Simulation summary

PET-OMAD-S (machine-learned potential) run on Mo4Ta3 (R-3m) finished: bulk modulus = 227 GPa
PET-OMat-S (machine-learned potential) run on Mo2PbSn3 (Fmm2) finished: bulk modulus = 104 GPa
EAM (force field) run on Al5CoPt (Cm) finished: bulk modulus = 107 GPa
r2SCAN+D3(BJ) run on AgO3Se (P-1) (remark: doubtful: it relaxed to a cell whose proportions differ from the given one's by over 8%) finished: bulk modulus = 28 GPa
DFT (r2SCAN) run on O8PbSi2Sn (P2/m) finished: bulk modulus = 237 GPa
DFT (PBEsol) run on Ag3CuIn2 (P1) finished: bulk modulus = 100 GPa
PET-MAD-S 1.6 (machine-learned potential) run on Cd4S2SeTe (P-4m2) finished: bulk modulus = 50 GPa
PET-OMat-S (machine-learned potential) run on GeIr2PY (I4mm) finished: bulk modulus = 157 GPa
SevenNet-l3i5 (machine-learned potential) run on Al2CuGaIr2Ti3 (Amm2) finished: bulk modulus = 158 GPa
MACE-MPA-0 (machine-learned potential) run on Al2LaMgZn2 (P-3m1) finished: bulk modulus = 65 GPa
BEEF-vdW run on AsNiTe (P3m1) finished: bulk modulus = 40 GPa
PBE0 run on GaInSe2Te2Zn (C2) finished: bulk modulus = 34 GPa
DFT (PBEsol) run on Pt (Fm-3m) finished: bulk modulus = 290 GPa [experiment: bulk modulus = 278 GPa]
PET-MAD-S 1.6 (machine-learned potential) run on Cs2RbSbF6 (R3) finished: bulk modulus = 26 GPa
rVV10 run on SSe3Te2Zr3 (P3m1) finished: bulk modulus = 33 GPa
GFN1-xTB (tight binding) run on Ga4InP5 (R3m) finished: bulk modulus = 71 GPa
PET-MAD-S 1.6 (machine-learned potential) run on Cd4SSe2Te (P-4m2) finished: bulk modulus = 47 GPa
hybrid DFT (HSE06) run on As4Mg2SiSn (I-4) finished: bulk modulus = 59 GPa
MACE-MPA-0 (machine-learned potential) run on AlGaLi2S2Se2 (C2) finished: bulk modulus = 42 GPa
HISS+SOC run on AgCu2VSe4 (P-42m) finished: bulk modulus = 27 GPa
optB88-vdW run on AlLiSe4Zn2 (I-4) finished: bulk modulus = 49 GPa
EAM (force field) run on AgAl2Zr (P4/mmm) finished: bulk modulus = 78 GPa
SevenNet-l3i5 (machine-learned potential) run on Ag2Li3Lu3Zn (P-6) finished: bulk modulus = 54 GPa
optPBE-vdW run on IrMgTi2 (Fm-3m) finished: bulk modulus = 143 GPa